Calculated properties

Compound & Space group & Theory & Formation energy from the elements [eV/atom] & lab value \\
\hline
La2ZrS5 & No. 62 & HSE06 hybrid DFT & -2.2 & - \\
cubic indium phosphide & No. 216 & vdW-DF2 & -0.2 & formation enthalpy -0.477 eV/atom (sphalerite, 298 K) \\
samarium scandate (SmScO3) & No. 62 & r²SCAN+D4 & -3.9 & - \\
monoclinic copper germanium sulfide & - & r²SCAN-L & -0.4 & formation enthalpy -213.7 kJ/mol (298 K, EMF with Cu4RbCl3I2 solid electrolyte) \\
magnesium ferrite (MgFe2O4) & No. 74 & DFT (PBEsol) & -1.7 & MgFe2O4 (magnesioferrite, inverse spinel, Fd-3m): formation enthalpy -1427 kJ/mol (298 K) \\
Rh2VSn & No. 139 & DFT (PBEsol) & -0.4 & - \\
tetradymite-type Sb2Te2Se & - & rev-vdW-DF2 & -0.2 & - \\
NaIn(TeO3)2 & No. 61 & LAK & -1.5 & - \\